Computed values

- iron monoaluminide (No. 221), biaxial ε∥ = +2.4%, (001) plane: CHGNet 0.3.0 (machine-learned potential) total energy per atom referenced to zero strain 5.666 meV atom⁻¹, average in-plane stress (tensile positive) 3.091 GPa
- calcite lutetium borate, (0001) in-plane biaxial strain of +2%, no out-of-plane cell relaxation: DFT (r2SCAN) me* 0.45 m0
- GaAl2N3 (Cm), -3.6% uniaxial strain along [100]: HSE06@PBE theoretical band-gap energy 4.48 eV; vs experiment: GaAl2N3 (alloy, P63mc): band gap = 4.87 eV (film, optical transmittance and reflectance)
- zinc hafnium tin oxide Zn2HfSnO6 (No. 14), biaxial ε∥ = +3%, (010) plane: DFT (PBE) theoretical direct band gap 2.048 eV